Calculated properties

NiPdPt6Ge4 (space group Pm) | SOGGA (remark: doubtful: it relaxed to a cell whose proportions differ from the given one's by over 8%) | volume per atom 14.7 A^3/atom
ordered Cd0.25Zn0.75S (space group #8) | Stillinger-Weber (force field) | volume per atom 21.1 A^3/atom
K3Mg2ZnAs3O12 (space group #5) | MACE-MPA-0 (machine-learned potential) | volume per atom 18.2 A^3/atom
Pd12TeSeS2 (space group #44) | HSE | volume per atom 16.4 A^3/atom
TiTaRu2Al4 (space group #99) | PET-OMat-S (machine-learned potential) | volume per atom 15.9 A^3/atom
La3Al2Ga2 (space group Immm) | GGA-PBEsol | volume per atom 26.0 A^3/atom
FePtNi2 (space group #6) | r²SCAN | volume per atom 12.3 A^3/atom
FeRu3Zn12 (space group #38) | r²SCAN (remark: doubtful) | volume per atom 13.4 A^3/atom
WRu2Zn (space group #225) | r²SCAN+SOC | volume per atom 14.0 A^3/atom
Ba4Cu4Co2O4Se3S (space group #38) | PET-OMat-S (machine-learned potential) (remark: doubtful: it relaxed to a cell whose proportions differ from the given one's by over 8%) | volume per atom 18.6 A^3/atom
Be3CuSe2Te2 (space group C2) | r²SCAN | volume per atom 20.5 A^3/atom
LiLuSe2 (space group R-3m) | SOGGA | volume per atom 21.1 A^3/atom
MgPb3S2Se2 (space group #160) | PET-MAD-S 1.6 (machine-learned potential) | volume per atom 25.8 A^3/atom
Cu8Zn4Al7Ga (space group #42) | r²SCAN | volume per atom 14.4 A^3/atom
BaNaSeF (space group #129) | GGA-PBEsol | volume per atom 23.6 A^3/atom
KAgReCl6 (space group #149) | GGA-PBEsol | volume per atom 27.9 A^3/atom
TaRh3 (space group P63/mmc) | HSEsol | volume per atom 13.9 A^3/atom; vs experiment: TaRh3 (Pm-3m): volume = 14.38 Å³/atom (diffraction)
BaSrPdAl (space group #160) | r²SCAN | volume per atom 36.9 A^3/atom
TaPt2Se3Te3 (space group Cm) | MACE-MPA-0 (machine-learned potential) | volume per atom 26.8 A^3/atom
Au6InBi5 (space group R32) | HSE | volume per atom 25.1 A^3/atom
pyrite PdN2 | GGA-PBEsol | volume per atom 9.5 A^3/atom
CaSn2S3 (space group #139) | PET-OMAD-S (machine-learned potential) | volume per atom 23.4 A^3/atom
Ge2Si7C (space group #8) | PET-MAD-S 1.6 (machine-learned potential) | volume per atom 18.8 A^3/atom
La2Ni2AsP (space group #187) | GGA-PBEsol | volume per atom 19.2 A^3/atom